DFT results

Formula, Symmetry, System, lab value, Theory, Result
trigonal InGaPSb, "P3m1, No. 156", +2% biaxial strain in the (0001) plane, -, PBE, minimum optical phonon frequency ω_min at the Γ point (imaginary modes negative) 41.43 cm⁻¹
P-Ti3AlC, -, -, -, PBEsol, DOS within ~0.2 eV of EF 0.577 states/eV per atom
15R-SiC, R3m, -, "SiC (6H, P63mc): hole mass 1 m_e (p-type, Hall measurements)", BLYP, hole effective mass (harmonic mean over directions) 0.649 m0
tetragonal PdAuAg6, "P4/mmm, No. 123", -, -, MACE-MPA-0 (machine-learned potential), cell volume per atom 17.6 Å³/atom
InGa3P4, P-4m2, on the lattice of InGa3As4, -, PET-OMat-S+D3(BJ) (machine-learned potential), VRH shear modulus G 38.90 GPa; E_Hill 88.48 GPa; second-order elastic constant C11 96.57 GPa; second-order elastic constant C12 3.10 GPa; second-order elastic constant C13 21.52 GPa; second-order elastic constant C33 80.65 GPa
monoclinic Cd2ZnTe3, "Cm, No. 8", +1% uniaxial strain along [001], -, PET-MAD-S 1.6 (machine-learned potential), cell volume per atom 33.0 Å³/atom
hexagonal InGaS2, "P-6m2, No. 187", -, -, PBE0@PBE, calculated bandgap energy 2.47 eV
GeSb2Te4, -, sheet, -, HSE06, calculated min. direct gap 0.878 eV
Ga4Se3Te3, -, sheet, -, revTPSS, electron band mass 0.26 m0
monoclinic silver telluride, -, +3% biaxial strain in the (001) plane, -, PBE, elastic strain energy 8.301 meV/atom; mean in-plane normal stress in the tension-positive convention 1.749 GPa
monoclinic TaPO5, "C2/c, No. 15", -, TaPO5 (P21/c): volume 14.08 Å³/atom (diffraction), PET-OMat-S (machine-learned potential), cell volume per atom 13.4 Å³/atom
hexagonal NbMoN2, "P-6m2, No. 187", -, -, PBEsol, D_calc 8.769 g cm⁻³; average nearest-neighbor distance 2.181 Å; a-axis lattice constant 2.891 Å; unit-cell parameter c 5.675 Å; Nb-site bond length averaged over the 6 nearest neighbours 2.209 Å
Fe2N3, P-3m1, -, -, PBEsol, aggregate shear-wave velocity VS 4.660 km/s; Debye temperature from elastic constants 769.6 K
ZnPbSSe, R3m, -, -, PET-MAD-S 1.6 (machine-learned potential), minimum optical phonon frequency ω_min at the Γ point (imaginary modes negative) 33.94 cm⁻¹
hexagonal FeTaS4, "P-6m2, No. 187", +4.5% biaxial strain in the (0001) plane, -, LDA, net magnetization 0.24 Bohr magnetons per atom
orthorhombic Pr2FeB2, "Pnma, No. 62", -, -, PBE, a-axis lattice constant 6.493 Å; b-axis lattice constant 5.424 Å; unit-cell parameter c 10.76 Å
tetragonal AuAlTeSe, "P4/nmm, No. 129", -, -, WC, cell volume per atom 22.8 Å³/atom
rhombohedral VNiSi4, "R-3m, No. 166", -, -, MACE-MPA-0 (machine-learned potential), E_form -0.24 eV per atom
tetragonal CdHgSe2, "P-4m2, No. 115", -, -, PET-MAD-S 1.6 (machine-learned potential), second-order elastic constant C44 20.65 GPa; Poisson's ratio (Voigt–Reuss–Hill average) 0.367; polycrystalline P-wave velocity 3.129 km/s; aggregate shear-wave velocity VS 1.434 km/s; Debye temperature from elastic constants 156.0 K
rock salt calcium sulfide, -, at 0.5 GPa, CaS (Fm-3m) at ambient pressure: volume 23.03 Å³/atom (diffraction), r2SCAN+D4, cell volume per atom 22.7 Å³/atom
cubic Nb6BiSb, "Pm-3, No. 200", +4.5% shear strain between [001] and [110], -, PET-MAD-S 1.6 (machine-learned potential), elastic strain energy 8.422 meV/atom; shearing stress 3.198 GPa
trigonal Sc2InN3, "P-3m1, No. 164", +2% biaxial strain in the (0001) plane, -, LDA, cell volume per atom 11.6 Å³/atom
hexagonal strontium titanate, "P63/mmc, No. 194", +3.6% biaxial strain in the (0001) plane, unstrained SrTiO3 (Pm-3m): volume 11.85 Å³/atom (diffraction), rigid-ion Morse (force field), cell volume per atom 13.3 Å³/atom
CdI2-type hafnium disulfide, -, -, -, r2SCAN, electron band mass 0.59 m0